Calculated properties

compound & space group & system & method & remark & result & lab value \\
\hline
AlB$_{4}$P$_{5}$ & R3m, No. 160 & - & DFT-r2SCAN & - & density 2.821 g cm⁻³; mean nearest-neighbour distance 1.998 angstrom; unit-cell edge length a 3.318 angstrom; unit-cell edge length c 41.70 angstrom; average first-shell bond length around the P site 2.006 angstrom & - \\
Heusler GaCo$_{2}$Ta & - & -3.6% isotropic strain within the (001) plane & DFT (LDA) & - & total magnetic moment per atom 0.2 μ_B/atom & - \\
CdPbSnO₂Cl₂ & Cm, monoclinic & - & DFT (LDA) & - & ΔE$_{f}$ -1.4 eV per atom & - \\
Ca2CdH6 & Fm-3m & - & AFQMC & - & cohesive energy of the solid 2.263 eV per atom & - \\
ScGaAlN3 & Imm2 & - & DFT-PBEsol & - & average electron effective mass 0.48 m_0 & - \\
PdCa$_{2}$Ge & Amm2, No. 38 & - & DFT-PBEsol & - & ΔE$_{f}$ -0.7 eV per atom & - \\
SnCa$_{8}$GeP$_{2}$ & I4/mmm, No. 139 & - & DFT (LDA) & - & density of states within about 0.4 eV of the Fermi energy 0.395 states/eV per atom & - \\
lanthanum(III) selenide & C2/c, No. 15 & - & DFT-r2SCAN & - & volume per atom 35 Å^3/atom & - \\
α-gallium oxide & R$\bar{3}$c, No. 167 & uniaxial strain ∥ [1$\bar{1}$00]: +4.5% & DFT-PBEsol & - & lowest zone-centre optic mode frequency (negative when imaginary) 139.4 1/cm; one-third of the trace of the high-frequency dielectric tensor 4.544; mean long-wavelength refractive index 2.132 & Ga2O3 (R-3c): refractive index 2.01 (film, 269 nm, at 633 nm, spectroscopic ellipsometry); unstrained Ga2O3 (α, corundum, R-3c): electronic permittivity 3.69 \\
Mn$_{2}$Sr$_{3}$O$_{8}$ & R$\bar{3}$m, No. 166 & - & DFT-HSE06 & - & total magnetic moment per atom 0.3 μ_B/atom & - \\
Cs$_{3}$FrCl$_{4}$ & Cmmm, No. 65 & - & DFT-r2SCAN & without LO-TO splitting & highest-frequency Γ mode without LO–TO splitting 136 1/cm & - \\
WNbSe$_{2}$Te$_{2}$ & P3m1, No. 156 & - & rVV10 & without LO-TO splitting & highest-frequency Γ mode without LO–TO splitting 273 1/cm & - \\
Ag$_{2}$LaSi$_{2}$ & I4/mmm, No. 139 & - & DFT (LDA) & - & density of states within about 0.2 eV of the Fermi energy 0.258 states/eV per atom & - \\
NbB$_{4}$ & Immm, No. 71 & in the unit cell of CrB$_{4}$ & DFT-r2SCAN & - & lowest zone-centre optic mode frequency (negative when imaginary) 415.7 1/cm & - \\
Zr2CS MAX phase & P63/mmc & +3% biaxial strain in the (10-10) plane & DFT-PBEsol & - & volume per atom 16 Å^3/atom & unstrained Zr2CS (P63/mmc): volume 15.12 Å³/atom (diffraction) \\
ZnAlSn$_{6}$Ca$_{4}$ & P1, No. 1 & - & DFT-HSE06 & - & computed band gap 0.0 eV & - \\